First-principles data

| crystal | symmetry | method | remark | energy of formation [eV per atom] | measured |
|---|---|---|---|---|---|
| hexagonal Au₁₀SrBa | P6/mmm | PET-OMat-S (machine-learned potential) | - | -0.47 | - |
| W2As2IBr | Pm | rev-vdW-DF2 | - | 0.07 | - |
| monoclinic SiGe₃S₈ | C2 | PBEsol | - | -0.36 | - |
| monoclinic SnWTeSe₃ | C2/m | LDA | doubtful: it includes the strain energy of another functional's geometry | -0.20 | - |
| LiScTe2 | R3m | r2SCAN | doubtful: it includes the strain energy of another functional's geometry | -1.15 | - |
| monoclinic Mo₂WNbS₈ | Pm | PBE+D3(BJ) | - | -1.04 | - |
| monoclinic Nb₆C₅ | - | PET-OMAD-S (machine-learned potential) | - | -0.70 | - |
| orthorhombic Sb₂S₂BrI | Pmn2₁ | PBE+D3(BJ) | - | -0.58 | - |
| hexagonal SnGaCu₆ | P6̄m2 | r²SCAN+rVV10 | - | -0.03 | - |
| monoclinic Bi₄CdZnO₁₂ | Pm | SCAN | doubtful: it includes the strain energy of another functional's geometry | -0.85 | - |
| epsilon-TiH2 | I4/mmm | PET-OMAD-S (machine-learned potential) | - | -0.60 | formation enthalpy -144.3 kJ/mol, or -0.4985 eV/atom (298.15 K) |
| orthorhombic HgAg₅ScZr | Amm2 | MACE-MPA-0 (machine-learned potential) | - | -0.11 | - |
| tetragonal Ga₃PdLa | I4̄m2 | LDA | - | -0.74 | - |
| hexagonal NbZr₂HfN₄ | P6̄m2 | PBE | doubtful: it includes the strain energy of another functional's geometry | -1.73 | - |
| rocksalt tin selenide | Fm3̄m | PBEsol | doubtful: it includes the strain energy of another functional's geometry | -0.44 | SnSe (Pnma): formation enthalpy -88.6 kJ/mol |
| triclinic SnHf₂SiO₈ | P1̄ | PBE | - | -2.59 | - |
| trigonal AlBNP | P3m1 | PET-OMAD-S (machine-learned potential) | - | -0.80 | - |
| trigonal NbSn₂TiS₈ | P3m1 | optB88-vdW | doubtful: it includes the strain energy of another functional's geometry | -0.91 | - |
| triclinic Zn₄SnCdMg₂O₈ | P1 | PBE | doubtful: it includes the strain energy of another functional's geometry | -1.57 | - |
| hexagonal MoW₂N₃ | P6̄2m | PET-MAD-S 1.6 (machine-learned potential) | - | -0.28 | - |
| monoclinic NbTaY₂O₈ | C2 | LDA | doubtful: it includes the strain energy of another functional's geometry | -3.62 | - |
| tetragonal Nb₃B₂ | P4/mbm | PBE | doubtful: it includes the strain energy of another functional's geometry | -0.69 | - |
| monoclinic ScBr₂Cl | Pm | PBE | doubtful: it relaxed to a cell whose proportions differ from the given one's by over 8% | -1.87 | - |
| monoclinic BiSb₃STe₅ | Cm | r²SCAN+D3(BJ) | doubtful: it includes the strain energy of another functional's geometry | -0.12 | - |
| tetragonal MnTiBa₂Sb₄ | I4̄m2 | PBE | doubtful | -0.60 | - |
| rhombohedral Al₂PSb | R3m | LDA | doubtful: it includes the strain energy of another functional's geometry | -0.30 | - |
| SnSi3C4 | P3m1 | PET-MAD-S 1.6 (machine-learned potential) | - | 0.07 | - |
| monoclinic Ga₂InP₂As | Cm | SevenNet-l3i5 (machine-learned potential) | - | -0.34 | - |
| monoclinic GaCoNa₂O₄ | C2/m | r²SCAN+rVV10 | - | -1.86 | - |
| MgCd5O6 | Cm | PBE+D3 | - | -1.29 | - |
| β-indium monoselenide | P6₃/mmc | LDA | - | -0.49 | InSe (R3m): formation enthalpy -118 kJ/mol (at 298 K) |
| rhombohedral ZnMgGe₂O₆ | R3 | MACE-MPA-0 (machine-learned potential) | - | -2.00 | - |